PET-OMat-S (machine-learned potential) predicts that NbZrSi₂ (space group P2₁/m) has a shear modulus (Hill average) of 96.56 GPa and a Young's modulus (Hill average) of 241.2 GPa.

vdW-DF-cx gives GaNaSSe (space group P3m1) (remark: doubtful: it includes the strain energy of another functional's geometry) an energy of formation of -0.35 eV/atom.

DFT-PBE gives VTaS₅ (space group I4mm) (at a pressure of 0.5 GPa) a volume of 31.7 Å³/atom.

WC predicts that PdLi (space group R3̄m) has a volume of 13.6 Å³/atom. As measured, PdLi (P-6m2) has a volume of 13.70 Å³/atom (diffraction).

DFT-PBE predicts that Hf2WCrN2 (space group P4mm) has a density of states within about 0.2 eV of the Fermi level of 0.456 states/eV per atom.

PBE0 gives GeTiO₄ (space group Cmmm) a calculated smallest direct gap of 3.394 eV.

DFT (LDA) predicts that PbTiCSn (space group P3m1) has a density of states within about 0.4 eV of the Fermi level of 0.516 states/eV per atom.

DFT-PBEsol predicts that wurtzite AlN (space group P63mc) (-1.5% uniaxial strain along [11-20]) has an energy relative to the unstrained cell of 2.487 meV/atom and a uniaxial stress, positive in tension of -4.808 GPa.